First-principles data

crystal; space group; case; method; remark; result; observed
AlAs3Sb2; I-4m2, tetragonal; -; PBE+D3(BJ); -; average volume per atom 28.2 Å³ per atom; -
FeLa4Mn3Si4; Pmm2, orthorhombic; -; MS2; doubtful; "DOS within ~0.4 eV of E_F 0.639 states/eV per atom; spin polarization around the Fermi energy -38.32 %; largest local magnetic moment (spin contribution) 2.681 Bohr magnetons"; -
TaNbP2; Cm; -0.8% biaxial strain in the (010) plane; DFT (PBEsol); -; "unit-cell parameter a 11.68 Å; unit-cell edge length b 3.334 Å; unit-cell parameter c 9.882 Å; density 9.060 g cm⁻³; average nearest-neighbour interatomic distance 2.507 Å; shortest bond length from Ta to its first coordination sphere 2.503 Å"; -
F3InLi2; Immm, orthorhombic; at p = 4.5 GPa; DFT (PBEsol); -; "unit-cell parameter a 2.863 Å; unit-cell edge length b 4.822 Å; unit-cell parameter c 9.891 Å; density 4.516 g cm⁻³; average nearest-neighbour interatomic distance 1.972 Å"; -
gallium antimonide (GaSb); R-3m, rhombohedral; -; DFT (PBE); doubtful: the k-mesh, or the interpolation on it, may be too coarse; average volume per atom 24.2 Å³ per atom; -
β-gallia; C2/m, monoclinic; +3% uniaxial strain parallel to [010]; DFT (PBEsol); -; "maximum first-shell bond length around oxygen 2.119 Å; mean strain normal to the load axis -0.821 %"; -
valentinite (diantimony trioxide); -; -; PBE+D3(BJ); -; "unit-cell parameter a 4.859 Å; unit-cell edge length b 12.44 Å; unit-cell parameter c 5.445 Å; density 5.881 g cm⁻³; average nearest-neighbour interatomic distance 2.030 Å"; a = 4.911, b = 12.464, c = 5.412 Å (diffraction, on the paper's own axes), density 5.7 g/cm³ (valentinite)
ordered In1.5Ga1.5N2Sb; P3m1, trigonal; -; PET-OMat-S (machine-learned potential); -; average volume per atom 18.7 Å³ per atom; -
chromium trichloride (CrCl3); -; atomically thin sheet; DFT (PBEsol); -; lowest q = 0 optical phonon frequency ν_opt (minus sign if imaginary) 108.1 cm-1; -
HfZrSi2O8; I-4; -; DFT (PBEsol); doubtful: it includes the strain energy of another functional's geometry; enthalpy of formation -3.20 eV atom⁻¹; -
CoGe; Pm-3m, cubic; ↑↓↑↓ spin stacking of (111) planes; DFT (PBE); -; average volume per atom 12.4 Å³ per atom; -
Hf5N6Ti; P4/mmm, tetragonal; -; DFT (PBEsol); -; average volume per atom 11.1 Å³ per atom; -
RuTiCN; P63mc; at 6 GPa; SCAN; -; DOS within ~0.2 eV of E_F 0.411 states/eV per atom; -
Ag2AuSn3; Fmm2, orthorhombic; -3% uniaxial strain parallel to [100]; PBE+D3(BJ); -; "DOS within ~0.2 eV of E_F 0.349 states/eV per atom; elastic strain energy 5.977 meV atom⁻¹; uniaxial stress (+ tensile, − compressive) -3.004 GPa"; -
FeHSe2; P-1, triclinic; at p = 6 GPa; DFT (PBEsol); -; DOS within ~0.4 eV of E_F 0.460 states/eV per atom; -
MgZnSeTe; P3m1; -; HSE06@PBE; -; theoretical bandgap energy 2.54 eV; -